Calculated properties

r2SCAN+D3(BJ) run on orthorhombic MoTe4Ti (space group Pmn21, No. 31), freestanding sheet, 2 layers (remark: doubtful) finished: vacuum work function = 5.1 eV
PBE run on cubic nickel (Ni) (space group Fm-3m, No. 225), (001)-oriented surface, 8.8 Å film finished: vacuum work function = 4.9 eV; vs observed: work function 5.22 eV ((001) face)
PBEsol run on NiSi (space group Pmmn), (100) surface, 10.4 Å film finished: vacuum work function = 4.8 eV; vs observed: NiSi (Pnma): work function 4.84 eV (approximate value)
PBEsol run on CoCu4, (100) thin film, about 7 Å thick ({211} on the underlying cubic axes) finished: vacuum work function = 4.8 eV
LDA run on monoclinic HfNbS4 (space group P2/m, No. 10), freestanding sheet, 1 layer finished: vacuum work function = 5.6 eV
PW91 run on AgAl (space group R-3m), (10-11) surface, 10.2 Å film finished: vacuum work function = 3.8 eV
PBEsol run on trigonal PdSeTe(11-20) slab (space group P3m1, No. 156), 7.8 Å film finished: vacuum work function = 4.8 eV
PBE run on AgCuAl2 (space group Cm), (010) surface, 7.4 Å film finished: vacuum work function = 4.2 eV
AM05 run on CsSi (space group Cmcm), (001) surface, 9.7 Å film finished: vacuum work function = 1.8 eV
PBE run on monoclinic TiW4(100) slab (space group C2/m, No. 12), 12.8 Å film finished: vacuum work function = 4.4 eV
PBEsol run on Br6Cl2Ta3, freestanding sheet (remark: doubtful) finished: vacuum work function = 4.1 eV
PBE run on trigonal CuPd3Sn4(10-10) slab (space group P-3m1, No. 164), 7.1 Å film finished: vacuum work function = 4.1 eV
r²SCAN run on tetragonal titanium diantimonide (TiSb2) (space group I4/mcm, No. 140), (101)-oriented surface, 10.8 Å film finished: vacuum work function = 4.3 eV
PBEsol run on tetragonal Ge2Sn3(100) slab (space group P4/mbm, No. 127), 12.0 Å film finished: vacuum work function = 4.2 eV
LDA run on orthorhombic MoSi4W(100) slab (space group Cmmm, No. 65), 6.7 Å film finished: vacuum work function = 4.5 eV
PBEsol run on C49-titanium disilicide(001) slab, 3.6 Å film finished: vacuum work function = 4.3 eV; vs observed: TiSi2 (Fddd): work function 4 eV
PBEsol run on monoclinic CoFe3NiPd(010) slab (space group Cm, No. 8), 5.4 Å film finished: vacuum work function = 4.8 eV
LDA run on hexagonal Co6Ge6Ti(10-11) slab (space group P6/mmm, No. 191), 3.8 Å film finished: vacuum work function = 4.6 eV
LDA run on AuNiSn, (001) thin film, about 12 Å thick finished: vacuum work function = 4.7 eV
revPBE run on cubic iron (Fe) (space group Fm-3m, No. 225), (110)-oriented surface, 6.0 Å film (remark: doubtful) finished: vacuum work function = 4.3 eV; vs observed: Fe (phase not stated): work function 4.5 eV (single crystal, (110) face, stepped surface)
rev-vdW-DF2 run on α-molybdenum diboride(11-20) slab, 13.6 Å film finished: vacuum work function = 5.4 eV
PBEsol run on monoclinic CoGeNiSi(100) slab (space group P21, No. 4), 4.5 Å film finished: vacuum work function = 4.8 eV
rev-vdW-DF2 run on monoclinic PdS6Ta2 (space group C2/m, No. 12), freestanding sheet, 1 layer finished: vacuum work function = 5.7 eV
PBE+D3(BJ) run on hexagonal niobium diselenide (NbSe2) (space group P63/mmc, No. 194), freestanding sheet, 2 layers finished: vacuum work function = 5.5 eV; vs observed: NbSe2 (P63/mmc): work function 5.9 eV